formula  symmetry  case  measured  method  remark  computed band gap [eV]
orthorhombic AgTlS  Pnma  -  -  AM05  -  0.40
GaBNP  P-6m2  -0.5% biaxial strain in the (0001) plane  -  HSE06@PBE  -  1.31
trigonal LuAgZnP2  P3m1  +1% [0001] uniaxial strain  -  DFT (PBEsol)  -  0.41
trigonal Cd2ZnCl6  P-3m1  +1.5% [11-20] uniaxial strain  -  PBE0@PBE  -  5.73
B1 strontium oxide  -  -  band gap = 5.77 eV  HSE06@PBE  -  5.02
rhombohedral LiAgTa2O6  R3  under biaxial strain of -1% in the (0001) plane  -  HSE06@PBE  -  4.13
tetragonal Y3Si6N11  P4bm  -  -  HSE06@PBE  -  4.46
fluorite-type LuH2  Fm-3m  -  band gap = 0 eV (cubic fluorite, metallic, no gap)  rSCAN  -  0.00
InB2N3  -  sheet  -  HSE06 hybrid DFT  -  4.40
Ca3Cd3Sb4  P-42m  at 6 GPa  -  HSE06 hybrid DFT  -  1.23
antiperovskite La3AlC  -  under biaxial strain of +3% in the (001) plane  -  r2SCAN meta-GGA  -  0.00
orthorhombic ZrRuCo5Ge6  Cmm2  under biaxial strain of -1.5% in the (010) plane  -  DFT (PBE)  -  0.00
orthorhombic boron nitride  Fmm2  -  BN (hexagonal, P63/mmc): band gap = 6.4 eV (approximate)  GW (G0W0@PBE)  -  5.00
KLaSn2Te6  P4/mmm  -  -  revPBE  -  0.00
rhombohedral SnSiGe2  R3m  -  -  SCAN  -  0.00
monoclinic TaNb5  P2/m  lattice parameters set to TaW5 values  -  r2SCAN+rVV10  -  0.00
cubic NaAgO  F-43m  -  -  RPBE  -  0.00
orthorhombic Cu3Ag3Sn2  Pmm2  under biaxial strain of +2% in the (001) plane  -  PW91  -  0.00
alpha-germanium telluride  -  under biaxial strain of -2% in the (0001) plane  unstrained GeTe (R3m): optical gap = 0.8 eV (crystalline, approximate absorption edge, probably Burstein-shifted above the true gap)  GW (G0W0@PBE)  doubtful: the gap is so narrow that the bands may be crossed or inverted  0.08
rhombohedral AlGaO3  R-3  +3% biaxial strain parallel to (0001), zero out-of-plane strain  AlGaO3 (alloy, R-3c): band gap = 6.45 eV (film, XPS energy-loss onset)  HSE06@PBE  -  5.00
rhombohedral SnTiO2  R-3m  -  -  DFT (PBEsol)  -  0.00
monoclinic Y2HfSiO7  Cm  -  -  HSEsol  -  6.23
cubic perovskite barium titanate  -  3 GPa  BaTiO3 (Pm-3m) at ambient pressure: band gap = 3.41 eV (thermal gap from high-temperature equilibrium conductivity (above 600 C), conductivity minimum vs PO2)  GW (G0W0@PBE)  -  3.08
hexagonal B4N3P  P-6m2  -  -  r2SCAN+D3(BJ)  -  0.23